DFT results

1. SrGa₂B₂O₇ [R32], Ge dopant on a Ga site, doped with 25% germanium: r²SCAN lattice parameter along the a axis 4.937 Å, c lattice constant 25.38 Å, avg. dopant–NN distance (4 neighbors) 1.887 Å, relative change in volume per atom 1.663 %
2. delafossite silver aluminium oxide [R3̄m], Hg dopant on an Al site, 1-in-7 replacement: r²SCAN lattice parameter along the a axis 2.955 Å, c lattice constant 18.44 Å, avg. dopant–NN distance (6 neighbors) 2.230 Å, relative change in volume per atom 5.519 %
3. vanadium monoboride (001) surface [Pnma], slab thickness = 4.3 Å: HSE06 (remark: doubtful: it includes the strain energy of another functional's geometry) surface formation energy 4.39 J/m2
4. YLu₃As₂SbBi [Pm]: PET-OMat-S (machine-learned potential) volume per atom 26.5 Å3/atom
5. HgZn₃S₄ [Pm], neutral interstitial S, 32-atom supercell, elemental reference states: r²SCAN formation enthalpy 1.89 eV
6. CoPt2Ni2 [R3m]: EAM (force field) bulk modulus B0 188 GPa
7. Rh₂NiAl₃ [P2/m]: HSE06 calculated band-gap energy 0.00 eV
8. YNiF₅ [C2/c]: PBEsol (remark: not the ground state) formation energy from the elements -3.02 eV/atom
9. CaAs₂ (001) surface [Pnma], slab thickness = 15.5 Å: HISS (remark: doubtful: it includes the strain energy of another functional's geometry) surface formation energy 0.73 J/m2
10. CoNi₄ [R3̄m], neutral Co vacancy defect, supercell of 35 atoms, under cobalt-rich conditions: MACE-MPA-0 (machine-learned potential) formation enthalpy 1.60 eV
11. NiPtO₄ [P2/m]: BEEF-vdW calculated band-gap energy 0.41 eV
12. La₃ZnAlS₇ [P6₃], Lu dopant on a La site, 1-in-12 replacement: r2SCAN+D3(BJ)-ATM (remark: doubtful: it includes the strain energy of another functional's geometry) substitution energy E_sub 1.09 eV
13. Cd₇ZnO₈ [P4/mmm], Cu dopant on a Cd site (site 3 of 4), 1-in-14 replacement: optPBE-vdW (remark: doubtful: the average over energy may be far from the value at the Fermi level itself, and can even change the other way) density of states within about 0.4 eV of the Fermi energy 0.095 states/eV per atom
14. LaAu₂ZnGa₂ (112̄0) surface [P3̄m1], slab thickness = 8.8 Å: r²SCAN density of states within about 0.2 eV of the Fermi energy 0.596 states/eV per atom
15. beta-tritin tetranitride [P6₃/m]: MACE-MPA-0 (machine-learned potential) θD^el 329.3 K
16. TaW5Mo [Fmm2], (010) surface, 11.2 Å film: PBEsol density of states within about 0.2 eV of the Fermi energy 0.662 states/eV per atom
17. Na3VO3S [R3c], Si substituting for V, 1 in 4: revPBE0 calculated maximum gap around the Fermi energy 3.670 eV, calculated HOMO-LUMO gap 1.415 eV, net spin magnetization integrated over the cell 1 Bohr magnetons, maximum local spin moment 0.422 Bohr magnetons
18. Ba₃In₅ [P6₃/mmc], neutral In vacancy defect (10-fold site), 32-atom host supercell: r2SCAN+SOC density of states within about 0.4 eV of the Fermi energy 0.527 states/eV per atom
19. Mo₂CoNi [I4/mmm], neutral interstitial B, 32-atom host supercell: PBEsol density of states within about 0.4 eV of the Fermi energy 0.949 states/eV per atom, spin polarisation of the electronic states near the Fermi level 0.33 %, net spin magnetization integrated over the cell 2.394 Bohr magnetons, maximum local spin moment 0.575 Bohr magnetons
20. CsTl₂NbSe₄ [I4̄2m]: mBJ calculated band-gap energy 2.42 eV
21. Ba₂ZnAsSb (100) surface [P2₁/m], slab thickness = 14.9 Å: HSE06 calculated band-gap energy 0.99 eV
22. HfTiNi₂ [P2₁/m]: r2SCAN+rVV10 density of states within about 0.2 eV of the Fermi energy 0.601 states/eV per atom
23. Sr₆Rh₂Ag [P3̄1m]: N12 (remark: doubtful: it includes the strain energy of another functional's geometry) formation energy from the elements 0.03 eV/atom
24. HfZrTi₂Se₈, atomically thin sheet: HSE12 calculated maximum gap around the Fermi energy 0.906 eV, calculated HOMO-LUMO gap 0.906 eV
25. YHfGe [P4/nmm], neutral Hf vacancy defect, 24-atom supercell, elemental reference states: r2SCAN+SOC (remark: doubtful: it includes the strain energy of another functional's geometry) formation enthalpy 1.83 eV
26. Cd₈S₆SeTe [R3m], neutral interstitial Te, 48-atom host supercell: HSE06 largest host-atom relaxation distance 1.471 Å
27. trilead tetraoxide [P4₂/mbc]: HSE06 calculated maximum gap around the Fermi energy 2.093 eV, calculated HOMO-LUMO gap 2.093 eV; vs measured: band gap 2.1 eV (powder, optical)
28. BeTlBr₃ [C2/m]: r2SCAN+rVV10 formation energy from the elements -1.28 eV/atom
29. MgV₂Pd₉ [P4/mmm], neutral Pd antisite on the vanadium site, 48-atom supercell, elemental reference states: r²SCAN (remark: doubtful) formation enthalpy 0.89 eV
30. ZnInAsTe (112̄0) surface [R3m], slab thickness = 10.7 Å: HSE06 calculated band-gap energy 1.49 eV
31. Ga8P3As3Sb2 [Amm2], Sn substituting for Ga (next to 4 As), 1 in 16: SevenNet-0 (machine-learned potential) substitution energy E_sub 0.62 eV
32. Cd₅Se₃Te₂ (100) surface [I4̄m2], slab thickness = 6.6 Å: HISS calculated minimum direct band gap 2.357 eV; vs measured: CdSe0.6Te0.4 (hexagonal, P63mc): band gap 1.55 eV (film, optical absorption)